Calculated properties

Task: estimate the r²SCAN result for orthorhombic TiW (Cmmm).
Answer: lowest optical phonon at the zone centre (negative if imaginary) 149.3 cm⁻¹

Q: What does LDA give for hexagonal Mo2SeTe3 (P-6m2) (ε_biax = -0.5% in the (0001) plane)?
A: The calculated smallest direct gap is 0.559 eV.

Q: What does PBEsol give for monoclinic Ta3W3C5 (Cm) (fixed Hf3W3C5 cell)?
A: The density of states within about 0.4 eV of the Fermi level is 0.392 states/eV per atom.

Q: What does PBE give for monoclinic TaNb3W4Mo4 (Cm) (uniaxial strain ε = +1.5% along [100])?
A: The lattice constant a is 9.249 Å, the lattice constant b is 6.407 Å, the lattice constant c is 7.147 Å, the density is 13.09 g/cm³, the mean distance to the nearest neighbour is 2.731 Å and the shortest distance from Ta to its first shell of neighbours is 2.793 Å.

Task: estimate the LAK result for γ′-Fe4C.
Answer: calculated band gap 0.00 eV

Task: estimate the r2SCANh result for C3Si2 (R3m).
Answer: calculated band gap 1.10 eV

Task: estimate the LDA result for monoclinic SnSi3O8 (P2/m) (ε_biax = +1.6% in the (001) plane).
Answer: calculated smallest direct gap 2.831 eV

Task: estimate the PET-OMat-S (machine-learned potential) result for trigonal InGa2N3 (P3m1) (ε_biax = +1% in the (0001) plane).
Answer: volume 13.4 Å³/atom

Q: What does PET-OMat-S (machine-learned potential) give for α-gallium (remark: without LO-TO splitting)?
A: The highest zone-center phonon frequency is 221 cm-1.
Measurements on Ga (Cmce) find a highest zone-centre phonon of 246 cm⁻¹ (Raman scattering).

Q: What does RPBE give for cubic SrVO3 (Pm-3m) (moments aligned ferromagnetically)?
A: The density of states within about 0.4 eV of the Fermi level is 0.349 states/eV per atom and the spin polarisation near the Fermi level is 24.59 %.

Q: What does RPBE give for monoclinic BST50 (Pm)?
A: The volume is 13.5 Å³/atom.

Q: What does r2SCAN+rVV10 give for monoclinic Ba2LaTaO6 (C2/m) (remark: doubtful: it includes the strain energy of another functional's geometry)?
A: The formation energy is -3.48 eV/atom.

Task: estimate the PW91 result for RuRhCo2 (P4/mmm).
Answer: calculated band gap 0.00 eV

Task: estimate the PBEsol result for orthorhombic iron phosphate (Cmcm).
Answer: largest spin moment on one atom 3.863 μB
In the lab, FePO4 (Pnma) shows an ordered moment of 4.15 μB (for Fe, at 2 K, by neutron diffraction, on a powder).

Q: What does PBE give for trigonal Zn4S3Se (P3m1)?
A: The calculated smallest direct gap is 1.681 eV.

Task: estimate the PBE result for tetragonal Cs2HgO2 (I4/mmm) (ε_biax = +2% in the (001) plane).
Answer: strain normal to the (001) plane -1.195 %